Computed values

r²SCAN run on Ti3Si (Pmmn) finished: lattice constant a = 4.478 Å, lattice constant b = 5.400 Å, lattice constant c = 5.117 Å, density = 4.609 g/cm³, mean distance to the nearest neighbour = 2.682 Å, mean distance from Ti to its 12 nearest neighbours = 2.811 Å
r²SCAN run on LiAuSe (Cmcm) finished: hole mass (harmonic mean over directions) = 0.426 m_e
PBEsol run on hcp silver (P6_3/mmc) finished: density of states within about 0.4 eV of the Fermi level = 0.278 states/eV per atom, shear modulus (Hill average) = 35.64 GPa, Young's modulus (Hill average) = 97.10 GPa, elastic constant C11 = 167.1 GPa, elastic constant C12 = 102.4 GPa, elastic constant C13 = 80.86 GPa [lab value: Ag (Fm-3m): shear modulus = 29.5 GPa; Ag (fcc, Fm-3m): Young's modulus = 79 GPa]
HSE06 run on CsBaSb (P4/nmm) (remark: doubtful) finished: hole mass (harmonic mean over directions) = 1.031 m_e
PBEsol run on MnFe6Pt (Pmm2) finished: density of states within about 0.4 eV of the Fermi level = 1.045 states/eV per atom, spin polarisation near the Fermi level = 11.27 %, largest spin moment on one atom = 2.652 μB
TASK run on GeSeS (P-4m2), 2 + 2 superlattice finished: hole mass (harmonic mean over directions) = 0.797 m_e, median energy of the optical transitions = 6.522 eV
PET-MAD-S 1.6 (machine-learned potential) run on Rh6IrPt (P4/mmm), 1/1 superlattice finished: bulk modulus = 256 GPa
r²SCAN run on NbMoN (P4/nmm) finished: volume = 12.4 Å³/atom
r²SCAN run on SrCoPdGa (P21/m), 2 + 2 superlattice finished: formation energy = -0.41 eV/atom
PBEsol run on ordered Ba2Zn0.5Cd0.5 (P4/mmm), 1/1 superlattice finished: volume = 41.9 Å³/atom
AM05+SOC run on FeNi4 (I4/m) finished: magnetic moment = 1.01 μB/atom [lab value: Fe0.2Ni0.8 (alloy, Fm-3m): saturation moment per atom = 1.04 μB]
AM05 run on FePdNi4 (P-3m1), 1/1 superlattice finished: magnetic moment = 0.92 μB/atom
r²SCAN run on Ti2Ru3Bi2 (R3m) (remark: doubtful) finished: electron effective mass = 0.79 m_e
r²SCAN run on triiron aluminide (Pm-3n) finished: magnetic moment = 1.83 μB/atom [lab value: Fe3Al (Fm-3m): saturation moment per atom = 1.3 μB]
r²SCAN run on silver aluminum selenide (Pmn2_1) finished: density = 4.893 g/cm³, mean distance to the nearest neighbour = 2.403 Å, lattice constant a = 4.049 Å, lattice constant b = 8.388 Å, lattice constant c = 5.851 Å, mean distance from Al to its 4 nearest neighbours = 2.431 Å [lab value: AgAlSe2 (chalcopyrite, I-42d): density = 5.07 g/cm³ (X-ray)]
HSE06 run on MgZrNi4 (F-43m) finished: calculated band gap = 0.00 eV